DFT results

At the MACE-MPA-0 (machine-learned potential) level, Cr3Si-type Nb3Si shows a volume of 17 Å³/atom. Measurements on Nb3Si (Pm-3m) find a volume of 18.79 Å³/atom (diffraction). According to GGA-PBEsol, PbBa4P (space group P4/mmm) has a volume of 41 Å³/atom. According to r2SCAN+D3(BJ), ordered ZrSnS2Se1.5Te0.5 (space group P3m1) (4 + 4 superlattice) has a volume of 25 Å³/atom. According to GGA-PBEsol, FeMnTa8P2 (space group P4/m) (2 + 2 superlattice) has a volume of 15 Å³/atom. According to HSE, Al5W (space group P6322) has a volume of 15 Å³/atom. At the r2SCAN+D3(BJ) level, Ge2BiAsSe2 (space group P21/m) (2 + 2 superlattice) shows a volume of 27 Å³/atom. At the r²SCAN level, Ni2Al3 (space group I4/mmm) shows a volume of 12 Å³/atom. At the PET-OMat-S (machine-learned potential) level, ordered BaMg0.75Cd0.25 (space group Im-3m) shows a volume of 41 Å³/atom.